Computed values

rutile TiO₂ (P4₂/mnm, #136) (-1.2% axial strain in the [001] direction) was studied in DFT (PBE) (remark: without LO-TO splitting), where its top optical phonon equals 771 cm-1. Experiment gives unstrained TiO2 (rutile, P42/mnm) a highest zone-centre phonon of 826 cm⁻¹ (Raman-active B2g mode).
InScYN₃ (I4mm, #107) ((100)-plane biaxial strain: +2%, cell clamped out of plane) was studied in PET-OMAD-S (machine-learned potential), where its energy relative to the unstrained cell equals 12.11 meV/atom and its mean in-plane stress, positive in tension equals 7.345 GPa.
MoSiC₂ (P4̄m2, #115) was studied in SevenNet-0 (machine-learned potential) (remark: without LO-TO splitting), where its top optical phonon equals 685 cm-1.
A 2D sheet of ordered InTe₀.₅Se₀.₅ was studied in r2SCAN+D3(BJ) (remark: doubtful), where its electron affinity equals 4.01 eV.
Mg2ZrGeO6 (R3) was studied in rigid-ion Morse (force field), where its volume equals 10.9 Å³/atom.
ScGa₃O₆ (R3̄, #148) (ordered, space group R3̄, 50% unlike pairs) was studied in MACE-MPA-0+D3(BJ) (machine-learned potential), where its bulk modulus equals 195 GPa.
VMoS₃Se (P3m1, #156) (-2.4% biaxial strain parallel to (0001)) was studied in WC, where its computed band gap equals 0.00 eV.
cubic SrTiO3 (Pm-3m) (+2% uniaxial strain along [110]) was studied in DFT (PBEsol), where its mean electron mass equals 0.54 m_e. Measurements on SrTiO3 (Pm-3m) find an electron mass of 1.5 mₑ (a cyclotron mass, at a low temperature, by quantum oscillations, on electron-doped single crystals).
Within DFT (PBEsol), ordered W₀.₁₂₅Mo₀.₈₇₅N (P6̄m2, #187) (+1% axial strain in the [0001] direction) is found to have a computed band gap of 0.00 eV.
Within DFT (PBE), ordered GeS₀.₅Se₀.₅ (R3̄m, #166) is found to have a bulk modulus of 61 GPa.
Within MACE-MPA-0+D3(BJ) (machine-learned potential), GeC₃O₈ (C2, #5) is found to have a bulk modulus of 83 GPa.
Within DFT (PBE), AgMgP₂ (P6̄m2, #187) (under 6 GPa) is found to have a density of states within about 0.2 eV of the Fermi level of 0.375 states/eV per atom and a mean Fermi velocity of 7.713 10⁵ m/s.
NaAsNF (R3m, #160) was studied in DFT (PBEsol), where its energy of formation equals -0.94 eV/atom.
Within PET-OMat-S (machine-learned potential), CuAuZn2Ge2 (R3m) is found to have a volume of 17.8 Å³/atom.
Within CHGNet 0.3.0 (machine-learned potential), güggenite (Cu₂MgO₃) is found to have a volume of 10.4 Å³/atom. In the lab, it shows a volume of 9.94 Å³/atom (diffraction).
Within r2SCAN meta-GGA, Ti₂NbO₆ (C222, #21) is found to have a density of states within about 0.2 eV of the Fermi level of 0.373 states/eV per atom, a spin polarisation near the Fermi level of 92.48 % and a largest spin moment on one atom of 0.358 μB.
Within DFT (PBE), Al₃Ga₂In₂Sb₇ (I4̄m2, #119) (remark: doubtful: the gap is so narrow that the bands may be inverted) is found to have a mean electron mass of 0.02 m_e.
Ga (Cmce, #64) (+2.4% biaxial strain parallel to (100)) was studied in PBE+rVV10L, where its volume equals 20.3 Å³/atom. When unstrained Ga (Cmce) is measured, the volume is 19.59 Å³/atom (diffraction).
Within DFT (PBEsol), Al₆NiCoRu (P3m1, #156) is found to have a computed band gap of 0.00 eV.
Within DFT (PBEsol), C15b Ni₅Hf is found to have a volume of 11.9 Å³/atom.
A 2D sheet of ordered In₀.₅Ga₀.₅Se (+3.2% uniaxial strain along the shortest lattice vector) was studied in DFT (PBE), where its energy relative to the unstrained cell equals 5.101 meV/atom and its uniaxial stress, positive in tension equals 1.568 N/m.
Within DFT (PBE), a 2D sheet of InS is found to have an electron affinity of 4.66 eV.
ordered Ge₀.₅Si₄.₅C (Cm, #8) (+3% biaxial strain parallel to (010)) was studied in TPSS, where its density of states within about 0.4 eV of the Fermi level equals 0.125 states/eV per atom.
Within DFT-LDA, PdSi (Pnma, #62) (using the NiSi cell parameters) is found to have a density of states within about 0.4 eV of the Fermi level of 0.196 states/eV per atom.